Computed values

When CaMgRh2N2 in P4/mmm is calculated with optB86b-vdW, the calculated band gap is 0.0 eV.

We ran DFT-HSE06 on CuNi2Al3 in P4/mmm and found that its calculated band gap is 0.0 eV.

When Sr2OIBr in Ima2 is calculated with DSH, the calculated band gap is 6.1 eV.

When MgRuGa in Pmmm (+2.4% biaxial strain in the (100) plane) is calculated with LDA (VWN), the calculated band gap is 0.0 eV.

We ran DFT-HSE06 on Sr2Ga3Al in Cm and found that its calculated band gap is 0.0 eV.

We ran rev-vdW-DF2 on high-temperature tetragonal NbPO5 and found that its calculated band gap is 3.4 eV.

When Mg6HgSe3Te4 in R3m is calculated with DFT-r2SCAN, the calculated band gap is 1.3 eV.

We ran optB88-vdW on Ca2MgN6C6O6 in R-3 and found that its calculated band gap is 4.2 eV.

When AgGeSeS2 in C2/m (biaxially strained by +1.5% in the (001) plane) is calculated with v2-sregTM, the calculated band gap is 0.0 eV.

When Ba4Mg2Sb3As in Cm is calculated with DFT-r2SCAN, the calculated band gap is 1.0 eV.

When HfTiZn in P4/nmm is calculated with DFT-HSE06 (remark: doubtful: it relaxed to a cell whose proportions differ from the given one's by over 8%), the calculated band gap is 0.0 eV.

We ran DFT-r2SCAN on Ga3AlN2P2 in Cm and found that its calculated band gap is 0.5 eV.

We ran DFT-HSE06 on Pb2STe in R-3m (under 2 GPa) and found that its calculated band gap is 0.8 eV.

We ran DFT (LDA) on Te4O4SeS3 in Cm and found that its calculated band gap is 1.3 eV.

We ran DFT-HSE06 on Pb3SnSe3Te in R3m (-3% biaxial strain in the (0001) plane) (remark: doubtful: so small a gap may close between the k-points) and found that its calculated band gap is 0.1 eV.

When ilmenite-type MgGeO3 in R-3 is calculated with ωB97X, the calculated band gap is 11.2 eV. Experiment gives MgGeO3 (Pbca) an optical gap of 5.68 eV (polycrystal, 295 K, diffuse reflectance).